Calculations on LaZnGa [P-6m2] with r2SCAN meta-GGA yield a magnetic moment per atom of 0.00 μ_B/atom.

Calculations on Ac2ThN2 [P-3m1] with r2SCAN meta-GGA yield a magnetic moment per atom of 0.29 μ_B/atom.

Calculations on BaAg4S3 [Cmcm] with HSE06 hybrid DFT yield a calculated E_gap of 1.82 eV.

Calculations on ScCoNi [Imma] with r2SCAN meta-GGA yield a calculated E_gap of 0.00 eV.

Calculations on ZnP2H2 [P1] with r2SCAN meta-GGA yield a magnetic moment per atom of 0.00 μ_B/atom.

With VASP (PBEsol, Makov-Payne), we obtain for the Se impurity in Al22Ga21In5N48 a (+/−) level depth of -0.626 eV and an optical ionisation energy of 0.0701 eV.

With r²SCAN+rVV10, we obtain for KZnSb(0001) surface [P63/mmc] (different surface termination) (remark: may be polar) a surface energy γ of 0.76 J m⁻².

Calculations on LaBS3 [Pna21] with r²SCAN+rVV10 yield a volume per atom of 20.9 Å3/atom.

With r2SCAN meta-GGA, we obtain for Pr2ThPt2 [R-3] (remark: 4f moments left out) a magnetic moment per atom of 0.00 μ_B/atom.

With DFT (PBEsol), we obtain for MgCd3Se4 on In2PAs at +0.5% strain, cation first a barrier layer strain (absolute value) of 0.551 %.

With HSE (33% exact exchange) defect energies in mass action, we obtain for CuBr:Li ([Li] = 10^16 cm⁻³, growth temperature 100 °C, anion share 1) (remark: an upper limit) a base-10 logarithm of the compensating charge per cubic centimeter of 12.

With r²SCAN+rVV10, we obtain for ThGeF8 [P4/nbm] a volumetric mass density of 5.34 g/cm³, an energy above the convex hull of competing phases of 66 meV per atom and an energy of cohesion of 5.20 eV/atom.

With r2SCAN meta-GGA, we obtain for Pt5SiSb2 [I4/mcm] a formation energy of -0.22 eV/atom.

Calculations on Ni3Sb2Se2 [R-3m] with r2SCAN meta-GGA yield a volume per atom of 18.9 Å3/atom.

Calculations on NpGe3 [Pm-3m] with r2SCAN meta-GGA yield a volume per atom of 19.2 Å3/atom.

Calculations on V2Au6AlC [P2/m] (pair: Al Au) with PET-OMATPES, in a cluster expansion on structures that the potential relaxed and DFT didn't yield a fraction of antisite defects at 1000 K (ML potential cluster expansion) of 85.7 % and an E_ord (MLIP-CE) of -7 meV per atom.

Calculations on ZrSi2PoO8 [I-4m2] with r2SCAN meta-GGA yield a volume per atom of 11.7 Å3/atom.

With r2SCAN meta-GGA, we obtain for AlWReO8 [P21/m] a calculated smallest direct gap of 3.54 eV.

Calculations on K2PbF6 [P-3m1] with r²SCAN+rVV10 yield a volumetric mass density of 4.79 g/cm³, an energy above the convex hull of competing phases of -14 meV per atom and an energy of cohesion of 3.80 eV/atom.

Calculations on the (10-12) surface of Nb5Ga4 [P63/mcm] with r2SCAN meta-GGA yield a workfunction of 4.01 eV.

Calculations on Rb3Au7 [Cmmm] with DFT (PBE) yield a formation energy of -0.28 eV/atom.

Calculations on La2LuYO6 [P21/c] with r2SCAN meta-GGA yield a volume per atom of 14.9 Å3/atom.

With r2SCAN meta-GGA, we obtain for LiPtInGa [F-43m] a calculated E_gap of 0.00 eV.

With r²SCAN+rVV10, we obtain for BiScGeTe4 [R3m] a volume per atom of 30.7 Å3/atom.

Calculations on KYb3Si5 [Cmcm] with r²SCAN+rVV10 yield a volume per atom of 22.3 Å3/atom.

With the study of adsorption in HSE06 (starting from r²SCAN's structures), we obtain for Ag3SBr(100) surface [Fmm2] a ΔE_ads(CO) at the HSE06 level of -0.19 eV.

With r2SCAN meta-GGA, we obtain for ScThAsTe2 [Cmcm] a B0 of 64 GPa, a rigidity modulus of 35 GPa and an elastic modulus of 90 GPa.

With r2SCAN meta-GGA, we obtain for BaSb2O6 [P-31m] a volume per atom of 15.8 Å3/atom. When it is measured, the volume is 15.59 Å³/atom (294 K, diffraction).

Calculations on Tl3AgO2F4 [P21/m] with HSE06 hybrid DFT yield a calculated E_gap of 1.43 eV.

Calculations on KAuSn3 [I4mm] with DFT (PBE) yield a magnetic moment per atom of 0.00 μ_B/atom.

With DD-RSH-CAM with spin-orbit coupling, we obtain for demicheleite-(Cl) (BiSCl) a calculated DD-RSH-CAM minimum direct gap minus fundamental gap of 0.24 eV.

With our DFT code (PBEsol), we obtain for Si: the Si(001) surface with 1 F, 1 Si and 1 H added, structure 95e1cc an energy difference ΔE with respect to the starting configuration of 0.22 eV.